DFT results

VWSn(110) (I4/mmm), slab thickness = 8.9 Å | HSE06 hybrid DFT | magnetic moment 0.48 μB per atom
Ta3NbC4 (Pm-3m) | PET-OMAD-S (machine-learned potential) | G_VRH 148.9 GPa | Hill-averaged Young's modulus 383.1 GPa | Γ-point frequency of the computational cell's topmost phonon branch 624.6 cm^-1 | ΔE_mix vs. Fm-3m NbC and Fm-3m TaC -2.995 meV atom⁻¹ | Voigt-Reuss-Hill Poisson ratio ν_VRH 0.286 | isotropic aggregate VP 6.197 km s⁻¹
NiAs-type IrSn(110), slab thickness = 10.4 Å | r2SCAN meta-GGA | density of states within about 0.2 eV of the Fermi energy 0.368 states/eV per atom
Pt4Pd5Ge4 (I4/m), (101) surface, 7.4 Å film | HSE06 hybrid DFT | work function 5.10 eV
V2Mo (I4/mmm), (110) surface, 12.8 Å film | r2SCAN meta-GGA | density of states within about 0.2 eV of the Fermi energy 1.119 states/eV per atom
In4N2PSb (Amm2), Te substituting for Sb, 1 in 4 | PET-OMat-S (machine-learned potential) | substitution energy -0.60 eV
Hf3Zr3Ti2N8 (Cm) | r2SCAN meta-GGA | density of states within about 0.4 eV of the Fermi energy 0.360 states/eV per atom
SrRuP2O8 (C2/m), Ge substituting for P, 1/6 substitution | HSE06 hybrid DFT | theoretical E_LUMO − E_HOMO 0.346 eV | total spin moment per cell 7 μ_B | highest spin magnetic moment among all atomic sites 1.507 μ_B
LaYCu2(110) (Fm-3m), slab thickness = 5.0 Å | DFT (PBEsol) | work function 2.83 eV
GeO2(010) (Cc), slab thickness = 13.4 Å | rSCAN (remark: doubtful: the cells may differ in a second way, such as a distortion that only some of them made, so their differences needn't come from the stated change) | EA 4.87 eV
Al5P2As2Sb(11-20) (R3m), slab thickness = 6.0 Å | HSE06 hybrid DFT | EA 4.89 eV
ZrTiTe4 (P2/m), Sc substituting for Zr, 1 in 4 | r²SCAN+rVV10 | substitution energy -0.40 eV
V2IrCo2 (P4/mbm) | PET-OMat-S (machine-learned potential) | bulk modulus 234 GPa
La2HfZrPt2(001) (Ibam), slab thickness = 4.7 Å | optB88-vdW | density of states within about 0.2 eV of the Fermi energy 1.197 states/eV per atom
BiAlO3, slab model of the (001) surface, ~10 Å thick, indexed on the ordered crystal's axes, outermost Bi replaced by Y | DFT (PBEsol) | theoretical band gap Eg 2.96 eV
Hf3Zr5C2N2 (C2) | DFT (PBEsol) | ΔHf -1.03 eV/atom
Ti3Ir2PdZnIn2 (Amm2) | DFT-LDA | reflectance R at λ = 589 nm 56.75 % | refractive index at a wavelength of 589 nm 3.496 | Im(ñ) at 589 nm 3.481 | refractive index at a wavelength of 193 nm 1.327 | Im(ñ) at 193 nm 2.017
wolframite-type GaTaO4, Ca substituting for Ga, 1/4 substitution | DFT (PBEsol) | substitution energy -0.30 eV
Pb4SnS2Se3 (R-3m) | SevenNet-0 (machine-learned potential) | C44 33.21 GPa | Voigt-Reuss-Hill Poisson ratio ν_VRH 0.308 | isotropic aggregate VP 3.155 km s⁻¹ | transverse sound velocity vt of the polycrystalline aggregate 1.662 km s⁻¹ | elastic Debye temperature θD 181.3 K
Y4AuCu2Zn (R-3m), Li substituting for Au, 1 in 4 | optB88-vdW (remark: doubtful: it includes the strain energy of another functional's geometry) | substitution energy 2.17 eV
BaLa2FeS5 (I4/mcm), Sb substituting for Fe, 1/4 substitution | optB88-vdW (remark: doubtful: it includes the strain energy of another functional's geometry) | substitution energy 2.76 eV
Ti2Mn3Si (P6_3/mmc), neutral Si vacancy defect, calculated in a cell of 36 atoms | DFT (PBEsol) | density of states within about 0.4 eV of the Fermi energy 1.065 states/eV per atom
CaPdPtGe2 (I-4m2) | DFT (PBEsol) | bulk modulus 102 GPa
Cu3Nb2O8 (P-1), Ta substituting for Cu (site 1 of 2), 1 in 6 | HISS (remark: not the ground state; doubtful) | theoretical width of the largest electronic gap close to EF 1.503 eV; vs measured: Cu3Nb2O8 (P-1): band gap = 2.5 eV (film, 145 nm, 295 K, UV-vis absorption edge)